First-principles data

Q: What does HSE06 give for Mg3Cu2In in P4/mmm, tetragonal (-0.75% biaxial strain in the (001) plane)?
A: The volume is 18.0 Å³ per atom.

Q: What does LDA give for MgSc2O in R3m (remark: doubtful: it includes the strain energy of another functional's geometry)?
A: The formation energy is -1.68 eV atom⁻¹.

Task: estimate the LDA result for B2NP in R3m, rhombohedral.
Answer: formation energy -0.56 eV atom⁻¹

Q: What does rVV10 give for gamma-GeTe (+1% biaxial strain in the (001) plane)?
A: The volume is 29.6 Å³ per atom.
Experimentally, unstrained GeTe (Fm-3m) has a volume of 26.81 Å³/atom (diffraction).

Q: What does r2SCAN give for Ca2WSeO8 in I-4, tetragonal?
A: The bulk elastic modulus is 89 GPa.

Task: estimate the r2SCAN result for BaAlAu2Zn in I-4m2, tetragonal.
Answer: electrical resistivity at 300 K 33.6 μΩ cm

Task: estimate the PET-OMAD-S+D3(BJ) (machine-learned potential) result for cinnabar (HgS) in P3_221, trigonal (+1% biaxial strain in the (0001) plane) (remark: without LO-TO splitting).
Answer: maximum zone-center phonon frequency (no LO-TO splitting) 325 cm⁻¹
In experiments on unstrained HgS (P3121), the highest zone-centre phonon is 342 cm⁻¹ (Raman and infrared spectroscopy).

Q: What does HISS+SOC give for Mg2Be4S3Se3 in P3m1, trigonal?
A: The theoretical Eg^dir is 4.852 eV and the harmonic mean of the directional hole effective masses is 0.507 m_e.

Task: estimate the PBEsol result for In2Al2PSbAs2 in Pm (remark: doubtful).
Answer: average high-frequency dielectric constant 13.18 and zero-frequency electronic refractive index (directional average) 3.630

Task: estimate the PBEsol result for CuAl3 in P2_1/m, monoclinic (on the lattice of AgAl3).
Answer: N(E) within ~0.2 eV of EF 0.360 states/eV per atom

Q: What does PBEsol give for Al3InSi2O10 in Pnn2, orthorhombic (on the lattice of Al3GaSi2O10)?
A: The wavenumber of the lowest-lying optical phonon at the Brillouin zone centre (negative if imaginary) is 71.56 cm⁻¹, the average high-frequency dielectric constant is 2.970 and the zero-frequency electronic refractive index (directional average) is 1.724.

Task: estimate the r2SCAN result for AuPbCl3 in Pm, monoclinic (on the lattice of AgPbCl3) (remark: without LO-TO splitting).
Answer: maximum zone-center phonon frequency (no LO-TO splitting) 328 cm⁻¹

Q: What does r2SCAN give for MgCN2 in R-3m, rhombohedral?
A: The volume is 10.8 Å³ per atom.

Task: estimate the HSE06 result for BaSrSi in F-43m, cubic.
Answer: theoretical electronic band gap 0.59 eV

Q: What does r2SCAN give for FeSi-type RuGe?
A: The wavenumber of the lowest-lying optical phonon at the Brillouin zone centre (negative if imaginary) is 120.8 cm⁻¹.

Q: What does HSE06 give for ZrAlSe in P4/nmm, tetragonal (on the lattice of ZrGaSe)?
A: The wavenumber of the lowest-lying optical phonon at the Brillouin zone centre (negative if imaginary) is 105.7 cm⁻¹.

Task: estimate the GAM result for In3AlAs2Sb2 in P3m1, trigonal (+1% uniaxial strain along [0001]).
Answer: wavenumber of the lowest-lying optical phonon at the Brillouin zone centre (negative if imaginary) 33.11 cm⁻¹

Task: estimate the HSE06 result for AlSb in F-43m, cubic (at 1 GPa).
Answer: volume 28.9 Å³ per atom
Measurements on AlSb (F-43m) at ambient pressure find a volume of 28.86 Å³/atom (diffraction).

Task: estimate the PBEsol result for CsRhTe2 in R-3m.
Answer: volume 29.8 Å³ per atom

Q: What does r2SCAN give for L10 IrMn (+5.4% shear strain between [110] and [001])?
A: The mean nearest-neighbour distance is 2.579 Å, the shortest center-to-vertex distance in the Mn coordination polyhedron is 2.579 Å and the largest Mn–ligand distance in the first coordination shell is 2.762 Å.

Task: estimate the PET-OMat-S (machine-learned potential) result for CGe7 in Pmm2.
Answer: wavenumber of the lowest-lying optical phonon at the Brillouin zone centre (negative if imaginary) 62.88 cm⁻¹

Q: What does PBEsol give for PbCd4SeTe4 in R3m, rhombohedral?
A: The harmonic mean of the directional hole effective masses is 0.301 m_e.

Q: What does vdW-DF3-opt1 give for SrS2O6 in R3, rhombohedral?
A: The electron band mass is 0.98 m_e.

Q: What does r2SCAN give for BaSr5SSe3Te2 in Cm, monoclinic?
A: The average high-frequency dielectric constant is 4.896 and the zero-frequency electronic refractive index (directional average) is 2.213.